Simulation summary

## silver chromium diselenide (AgCrSe2) (P-3m1, no. 164)
r2SCAN results
average volume per atom: 19.8 Å³ per atom
experiment: AgCrSe2 (R3m): volume 20.74 Å³/atom (300 K, diffraction)

## NaHgIn (P-6m2, no. 187)
r2SCAN results
maximum ρλ over the transport axes: 19.1 ×10⁻¹⁶ Ω m²